Calculations on Al₂La₂I [P6₃/mmc] with r2SCAN+rVV10 yield a volume of 29 Å³ per atom. In experiments on it, the volume is 29.14 Å³/atom (diffraction). Calculations on ordered K₀.₅₂Na₀.₄₈Cl [C2/m] with r2SCAN+rVV10 yield a volume of 26 Å³ per atom.